Simulation summary

LAK gives Cl2 H8 Hg1 N4 in C2/m, No. 12 a mean electron mass of 1.16 m_e.

r2SCAN gives Ge2 Si7 Sn3 in P3m1, No. 156 a mean electron mass of 0.10 m_e.

r2SCAN gives Al3 As5 Ga4 Sb2 in Imm2, No. 44 a mean electron mass of 0.09 m_e.

SevenNet-l3i5 (machine-learned potential) gives NbRu5NiAl5 intermetallic in I-4m2, No. 119 a volume of 13.9 Å³/atom.

PBEsol predicts that Ba3Bi2P4 (barium bismuth phosphide) in C2/c, No. 15 has an energy of formation of -0.62 eV/atom.

LDA gives ScSbSe3 in P21/m a hole mass (harmonic mean over directions) of 0.685 m_e.

r2SCAN gives O1 Se1 Si1 in P3_1, No. 144 a mean electron mass of 0.48 m_e.

WC predicts that ordered Si0.5Sn0.5 in P6_3/mmc, No. 194 (remark: doubtful: it includes the strain energy of another functional's geometry) has an energy relative to the P3m1 structure of 183.7 meV/atom.

r2SCAN predicts that CaPt2AlSn intermetallic in P4/nmm, No. 129 (-1% uniaxial strain along [110]) has a volume of 20.3 Å³/atom.

evGW0@r2SCAN gives Ge1 Hg2 Se4 in I-42m, No. 121 an onset of strong absorption (10 per μm) of 2.524 eV, a reflectance at 589 nm of 26.93 %, a refractive index at 589 nm of 3.133, an extinction coefficient at 589 nm of 0.261, a refractive index at 193 nm of 2.025 and an extinction coefficient at 193 nm of 1.664.

LDA predicts that NbZn2 intermetallic in I4/mmm, No. 139 has an energy of formation of -0.17 eV/atom.

PBEsol gives Al3 As4 B1 in Cm, No. 8 (on the lattice of Ga3BAs4) (remark: doubtful: two programs disagree under PBEsol) a Poisson's ratio (Hill average) of 0.257.

PBEsol predicts that MgSc2Ge2 (magnesium scandium germanide) in P4/mbm, No. 127 has a density of states within about 0.2 eV of the Fermi level of 0.347 states/eV per atom.

PBEsol gives Ir3Cu2Zn3 in Immm (on the lattice of Ni3Cu2Zn3) a density of states within about 0.2 eV of the Fermi level of 0.690 states/eV per atom.

BEEF-vdW gives Mo3MnGa2C2 (molybdenum manganese gallium carbide) in P3m1, No. 156 (remark: doubtful: it includes the strain energy of another functional's geometry) an energy of formation of -0.14 eV/atom.

PBEsol predicts that MoRuSi (molybdenum ruthenium silicide) in Pnma, No. 62 has a density of states within about 0.4 eV of the Fermi level of 0.832 states/eV per atom, a shear modulus (Hill average) of 83.35 GPa, a Young's modulus (Hill average) of 226.6 GPa, a Poisson's ratio (Hill average) of 0.359, a longitudinal speed of sound in a polycrystal of 6.479 km/s and a transverse speed of sound in a polycrystal of 3.036 km/s.

r2SCAN gives CoPtCu5 intermetallic in R3m, No. 160 a density of 11.13 g/cm³, a mean distance to the nearest neighbour of 2.532 Å, a lattice constant a of 2.591 Å, a lattice constant c of 44.01 Å and a mean distance from the Cu site to its 12 nearest neighbours of 2.575 Å.

PBEsol gives ZrTa2Fe3 intermetallic in P4/mmm, No. 123 (+2.4% biaxial strain in the (001) plane) a density of states within about 0.2 eV of the Fermi level of 0.799 states/eV per atom, a spin polarisation near the Fermi level of 62.42 %, a largest spin moment on one atom of 0.964 μB, a magnetocrystalline anisotropy (positive for an easy axis) of 0.048 meV/atom, a magnetocrystalline anisotropy per volume (positive for an easy axis) of 0.523 MJ/m³ and an orbital moment of the most magnetic element of 0.028 μB.

OFR2 predicts that B3 N4 Sc1 in P-43m, No. 215 (P-42m order) (remark: doubtful: a label or description may not fit the structure that was computed) has an energy relative to the P-43m order of 0.000 meV/atom.

rVV10 gives C8H8O2Te2 in P-1, No. 2 (+0.5% biaxial strain in the (001) plane) a density of states within about 0.4 eV of the Fermi level of 0.098 states/eV per atom, an energy relative to the unstrained cell of 0.043 meV/atom and a mean in-plane stress, positive in tension of 0.128 GPa.

HISS gives manganese aluminum boride MAB phase (+2% uniaxial strain along [001], other dimensions held) a calculated band gap of 0.00 eV. In the lab, unstrained Mn2AlB2 (Cmmm) shows a band gap of 0 eV (metallic, no gap).

r2SCAN predicts that WRh4Al3 in I4/mmm has an energy of formation of -0.71 eV/atom.

HSE06 predicts that ordered CoAsTe0.75Se0.25 in R3, No. 146 (on the lattice of Ir4As4Te3Se) has a mean distance to the nearest neighbour of 2.508 Å and a mean distance from the Co site to its 6 nearest neighbours of 2.543 Å.

LDA gives Ca2MoO4 in I4/mmm (remark: doubtful: it includes the strain energy of another functional's geometry) an energy of formation of -2.96 eV/atom.